Calculated properties

Q: What does SevenNet-0 (machine-learned potential) give for AgCuTi2 [P3m1]?
A: The volume is 16.3 Å³ per atom.

Q: What does PET-OMAD-S (machine-learned potential) give for hcp Ru [P63/mmc] (at 3 GPa)?
A: The volume is 13.2 Å³ per atom.
Experimentally, Ru (P63/mmc) at ambient pressure has a volume of 13.57 Å³/atom (diffraction).

Task: estimate the optB88-vdW result for YAg2Sn [Fm-3m].
Answer: volume 22.1 Å³ per atom

Q: What does MACE-MPA-0 (machine-learned potential) give for InAlO₃ [R3m, No. 160] ((0001)-plane biaxial strain: -2.4%)?
A: The volume is 10.9 Å³ per atom.

Task: estimate the PBE result for B1 sodium iodide.
Answer: volume 34.7 Å³ per atom
As measured, it has a volume of 33.90 Å³/atom (diffraction).

Task: estimate the PBEsol result for w-boron nitride.
Answer: volume 5.9 Å³ per atom
Experiment gives BN (F-43m) a volume of 5.91 Å³/atom (diffraction).

Q: What does PET-OMAD-S (machine-learned potential) give for diamond (carbon) (P = 12 GPa)?
A: The volume is 5.5 Å³ per atom.
As measured, C (Fd-3m) at ambient pressure has a volume of 5.67 Å³/atom (313 K, diffraction).

Task: estimate the GFN1-xTB (tight binding) result for rock-salt lead telluride ((001)-plane biaxial strain: +1.5%).
Answer: volume 31.2 Å³ per atom
Experimentally, unstrained PbTe (Fm-3m) has a volume of 33.61 Å³/atom (298 K, diffraction).

Task: estimate the PBEsol result for HfZrNb2N4 [P-6m2].
Answer: volume 11.0 Å³ per atom

Task: estimate the PET-OMAD-S (machine-learned potential) result for Pt₃Al [I4/mcm, No. 140].
Answer: volume 14.5 Å³ per atom

Q: What does PET-OMAD-S (machine-learned potential) give for W₂AlN [P6₃/mmc, No. 194]?
A: The volume is 12.6 Å³ per atom.

Task: estimate the PET-OMAD-S+D3(BJ) (machine-learned potential) result for ordered Ge₀.₅Si₀.₅C [R3m, No. 160].
Answer: volume 11.3 Å³ per atom

Task: estimate the PBEsol result for cesium auride [Pm-3m, No. 221] ((001)-plane biaxial strain: +0.5%).
Answer: volume 35.8 Å³ per atom
Measurements on unstrained CsAu (Pm-3m) find a volume of 38.60 Å³/atom (293 K, diffraction).

Task: estimate the r²SCAN result for gamma-TiCu (P = 3 GPa).
Answer: volume 13.8 Å³ per atom
When TiCu (P4/nmm) at ambient pressure is measured, the volume is 14.22 Å³/atom (diffraction).

Q: What does PBE give for C15 ScAl₂?
A: The volume is 18.2 Å³ per atom.

Task: estimate the PBE result for AuIn2 [Fm-3m] (-0.5% uniaxial strain along [001]).
Answer: volume 24.7 Å³ per atom
Experiment gives unstrained AuIn2 (Fm-3m) a volume of 22.91 Å³/atom (diffraction).

Task: estimate the PET-MAD-S 1.6 (machine-learned potential) result for B2 RuGa (P = 6 GPa).
Answer: volume 13.1 Å³ per atom
When RuGa (Pm-3m) at ambient pressure is measured, the volume is 13.64 Å³/atom (diffraction).

Task: estimate the PET-OMAD-S (machine-learned potential) result for alpha-potassium bifluoride (P = 4 GPa).
Answer: volume 12.0 Å³ per atom
In the lab, KHF2 (I4/mcm) at ambient pressure shows a volume of 13.68 Å³/atom (diffraction).

Q: What does SevenNet-0 (machine-learned potential) give for titanium disulfide [I4₁/amd, No. 141]?
A: The volume is 19.7 Å³ per atom.
In the lab, TiS2 (C2/m) shows a volume of 39.12 Å³/atom (diffraction).

Q: What does PET-OMat-S (machine-learned potential) give for GaAl₂N₃ [I4/mmm, No. 139] (+2% uniaxial strain parallel to [100])?
A: The volume is 9.0 Å³ per atom.

Q: What does PBE+D3(BJ) give for rock-salt CaSe [Fm-3m] (at 6 GPa)?
A: The volume is 23.0 Å³ per atom.

Task: estimate the PBEsol result for wurtzite zinc oxide [P6₃mc, No. 186] (P = 4 GPa).
Answer: volume 11.5 Å³ per atom
Measurements on ZnO (P63mc) at ambient pressure find a volume of 11.90 Å³/atom (293 K, diffraction).

Q: What does PBEsol give for InBP2 [P3m1]?
A: The volume is 17.7 Å³ per atom.

Q: What does PBE+D3 give for wurtzite boron phosphide [P6₃mc, No. 186]?
A: The volume is 11.6 Å³ per atom.
Measurements on BP (F-43m) find a volume of 11.77 Å³/atom (diffraction).

Task: estimate the r²SCAN result for ScGa₂YN₄ [Cmmm, No. 65].
Answer: volume 11.5 Å³ per atom

Task: estimate the PET-OMat-S (machine-learned potential) result for GaAl2P2Sb [Cm].
Answer: volume 23.6 Å³ per atom

Task: estimate the PBEsol result for ordered Sn₀.₅Ge₀.₅S₀.₅Se₀.₅ [R3m, No. 160].
Answer: volume 22.8 Å³ per atom

Task: estimate the PET-OMAD-S (machine-learned potential) result for Ga₂AlSb₃ [I-4m2, No. 119].
Answer: volume 28.7 Å³ per atom

Q: What does vdW-DF-C09 give for MgZn₂Te₃ [I-4m2, No. 119]?
A: The volume is 30.7 Å³ per atom.

Q: What does PBEsol give for palladium(II) selenide [P6₃/mmc, No. 194]?
A: The volume is 17.8 Å³ per atom.
In the lab, PdSe (P42/mbc) shows a volume of 19.50 Å³/atom (153 K, diffraction).

Q: What does MACE-MPA-0 (machine-learned potential) give for hcp yttrium [P6₃/mmc, No. 194] (P = 1.5 GPa)?
A: The volume is 31.4 Å³ per atom.
In the lab, Y (P63/mmc) at ambient pressure shows a volume of 33.01 Å³/atom (diffraction).

Task: estimate the PBEsol result for SiGe [P-6m2].
Answer: volume 21.2 Å³ per atom